Simulation summary

r2SCAN run on TiMo(100) slab (Cmmm, orthorhombic), film 9.5 angstroms in thickness (remark: doubtful: it includes the strain energy of another functional's geometry) finished: specific surface energy = 2.6 J/m2
PBE run on YSc4InN6 (Cm, monoclinic), Sn incorporated on the Sc sublattice (site 3 of 4), 1 out of 8 (remark: doubtful: it includes the strain energy of another functional's geometry) finished: substitution energy = 5.5 eV
PBEsol run on tetragonal BaTiO3 (P4mm, tetragonal) finished: atomic volume = 13 Å3/atom; vs experiment: volume = 12.86 Å³/atom (diffraction)
r2SCAN run on LuScPt2Bi2 (R3m) (remark: doubtful) finished: mean density of states in a window of roughly ±0.2 eV centred on EF = 0.042 states/eV per atom
PBEsol run on InAlPSb(11-20) slab (P3m1, trigonal), film 6.4 angstroms in thickness finished: IP = 5.0 eV
r2SCAN run on Sn2GeSeTe2 (P3m1, trigonal) finished: atomic volume = 30 Å3/atom
r2SCAN run on CsCl-type SrCd(110) slab, film 8.4 angstroms in thickness finished: ⟨dNN⟩ = 3.429 Å, geometric slab thickness excluding atomic radii = 5.761 Å, closest atom–atom distance = 3.355 Å
MACE-MPA-0 (machine-learned potential) run on HfZrN2 (P-6m2) finished: GH = 150.2 GPa, polycrystalline Young's modulus (Hill) = 375.1 GPa, C11 = 462.8 GPa, C12 = 138.9 GPa, C13 = 131.9 GPa, C33 = 507.3 GPa
PBE run on TaSiC2 (R3m, rhombohedral) finished: mean density of states in a window of roughly ±0.2 eV centred on EF = 0.370 states/eV per atom, mean carrier speed at the Fermi energy = 3.809 10⁵ m/s
PBEsol run on Al2O3 (R3m), neutral Al vacancy (6-fold site), 35-atom cell, Al-rich (remark: doubtful: it includes the strain energy of another functional's geometry) finished: E_form = 11.4 eV
PBE+D3(BJ) run on AuCu2(11-20) slab (P-3m1, trigonal), film 5.4 angstroms in thickness finished: work function φ = 4.7 eV
LDA run on Cu2Zn (I4/mmm, tetragonal), neutral O at an interstitial site, 27-atom simulation cell finished: mean density of states in a window of roughly ±0.4 eV centred on EF = 0.257 states/eV per atom